Calculated properties

Q: What does PBE give for B2 AlRh?
A: The density of states within about 0.2 eV of the Fermi level is 0.286 states/eV per atom and the mean Fermi velocity is 5.497 10⁵ m/s.

Task: estimate the PBE result for IrPt2NiSi4 (Pm).
Answer: density of states within about 0.2 eV of the Fermi level 0.258 states/eV per atom

Task: estimate the PBE result for Ca2AlNbO6 (P4/mmm) (on the lattice of Sr2AlNbO6).
Answer: mean distance to the nearest neighbour 2.085 Å and mean distance from the Ca site to its 12 nearest neighbours 2.808 Å

Q: What does r2SCAN give for a free-standing 2D crystal of Ga2TeSe (+1% biaxial strain in its plane) (remark: doubtful)?
A: The ionization energy is 5.95 eV.

Q: What does GFN1-xTB (tight binding) give for GeSi3C4 (R3m) (at 20 GPa)?
A: The volume is 10.5 Å³/atom.

Task: estimate the r2SCAN result for a free-standing 2D crystal of HfTiS4 (on the lattice of HfTiSe4).
Answer: electron affinity 5.72 eV

Q: What does PBE give for Sr4ZrTi3O12 (Pmmm) (at 2 GPa)?
A: The mean electron effective mass is 0.61 m_e.

Task: estimate the PBE result for Sr2TiNbO6 (P4/mmm) (+2.25% shear strain between [110] and [001]).
Answer: density of states within about 0.2 eV of the Fermi level 0.212 states/eV per atom

Task: estimate the LAK result for rutile SnO2 (P4_2/mnm) (-2.4% biaxial strain in the (110) plane).
Answer: calculated band gap 2.47 eV
As measured, SnO2 (P42/mnm) has a band gap of 3.5 eV (n-type electrode).

Task: estimate the PET-OMAD-S (machine-learned potential) result for GaPO4 (I-4).
Answer: shear modulus (Hill average) 22.15 GPa, Young's modulus (Hill average) 51.08 GPa, elastic constant C11 56.41 GPa, elastic constant C12 -9.08 GPa, elastic constant C13 20.41 GPa and elastic constant C33 55.04 GPa

Q: What does PET-OMAD-S (machine-learned potential) give for BaTiAg2Sb4 (P4mm)?
A: The formation energy is -0.34 eV/atom.

Q: What does vdW-DF-C09 give for RuNiBi2 (P-3m1)?
A: The density of states within about 0.2 eV of the Fermi level is 0.701 states/eV per atom, the mean Fermi velocity is 4.899 10⁵ m/s, the shear modulus (Hill average) is 42.77 GPa, the Young's modulus (Hill average) is 114.1 GPa, the elastic constant C11 is 149.2 GPa and the elastic constant C12 is 90.73 GPa.

Task: estimate the PBE result for RuMoN2 (P-3m1).
Answer: volume 10.0 Å³/atom

Q: What does MACE-MPA-0 (machine-learned potential) give for TiW (Cmmm)?
A: The lowest optical phonon at the zone centre (negative if imaginary) is 139.4 cm⁻¹.

Q: What does PBE give for Li3Pb (Fm-3m) (on the lattice of Li3Ga)?
A: The bulk modulus is 46 GPa.

Q: What does PBE give for PtAg2 (I4/mmm)?
A: The density is 13.49 g/cm³, the mean distance to the nearest neighbour is 2.846 Å, the lattice constant a is 2.846 Å, the lattice constant c is 12.49 Å and the mean distance from the Ag site to its 12 nearest neighbours is 2.886 Å.

Task: estimate the HSE06 result for MnS (I-4m2) (+2% biaxial strain in the (001) plane).
Answer: calculated band gap 3.38 eV

Task: estimate the PBEsol result for Cd2MnTe3 (Cm) (+3% uniaxial strain along [010]).
Answer: mean electron effective mass 0.13 m_e

Q: What does PBE give for Fe5NiO8 (R-3m) (-0.5% biaxial strain in the (0001) plane) (remark: not the ground state)?
A: The spin polarisation near the Fermi level is -16.94 % and the mean in-plane stress, positive in tension is 10.98 GPa.

Task: estimate the rigid-ion Morse (force field) result for MgZnO2 (Cm) (-2% biaxial strain in the (001) plane).
Answer: volume 11.7 Å³/atom

Q: What does PBE give for GaInN2 (P4/nmm)?
A: The formation energy is 0.25 eV/atom.

Task: estimate the LDA result for Ca2WN2 (C2/m).
Answer: density of states within about 0.2 eV of the Fermi level 0.409 states/eV per atom

Q: What does r2SCAN+rVV10 give for TiAg (P4/nmm)?
A: The density of states within about 0.2 eV of the Fermi level is 0.541 states/eV per atom and the mean Fermi velocity is 4.210 10⁵ m/s.

Task: estimate the PBE result for δ-NbN.
Answer: volume 10.8 Å³/atom
Experiment gives NbN (Fm-3m) a volume of 10.50 Å³/atom (diffraction).